Compound; Space group; Case; Functional; Result; measured
orthorhombic Mo2ZrO8; -; -; r2SCAN; average volume per atom 18.1 Å3/atom; volume 17.87 Å³/atom (diffraction)
Zn6CuMn; P4/mmm, tetragonal; +1% biaxial strain in the (001) plane; r2SCAN; frequency of the lowest Γ-point optical mode (negative values denote imaginary frequencies) 80.52 cm-1; -
BaCoPtP2; I-4m2; -; PBEsol; B_0 87 GPa; -
Nb2Ca2O7; Cmc21, orthorhombic; -; SevenNet-0 (machine-learned potential); enthalpy of formation -2.87 eV atom⁻¹; Nb2Ca2O7 (P21): formation enthalpy -3346 kJ/mol (298.15 K)